[PET-OMat-S (machine-learned potential)] tetragonal SrRu2GeAs (I4mm, tetragonal), under biaxial strain of +1% in the (001) plane: cell volume per atom = 20.0 A^3/atom
[DFT (r2SCAN)] W3RuN4 (P3m1): cell volume per atom = 11.6 A^3/atom
[hybrid DFT (HSE06)] cubic AlAsO4 (F-43m, cubic) (remark: doubtful: two programs disagree under PBEsol): cell volume per atom = 19.9 A^3/atom [observed: AlAsO4 (P3121): volume 13.61 Å³/atom (173 K, diffraction)]
[AM05] cubic Sc2AgIn (Fm-3m, cubic): cell volume per atom = 20.7 A^3/atom
[DFT (r2SCAN)] cubic Sc3AlN4 (Pm-3m, cubic), at a pressure of 8 GPa: cell volume per atom = 10.4 A^3/atom
[Stillinger-Weber (force field)] tetragonal Zn2STe (P-4m2, tetragonal), [001] axis strained uniaxially by +1.6%: cell volume per atom = 24.4 A^3/atom
[DFT (LDA)] tetragonal La2Y2Sn2O (I4/mmm, tetragonal): cell volume per atom = 25.3 A^3/atom
[DFT (PBEsol)] tetragonal Ga3PAs2 (I-4m2, tetragonal), under biaxial strain of +1.2% in the (001) plane: cell volume per atom = 22.1 A^3/atom